MACE-MPA-0 (machine-learned potential) gives LiNbO3 (R-3c) a volume per atom of 10.2 A^3/atom. Experimentally, it has a volume of 10.29 Å³/atom (diffraction).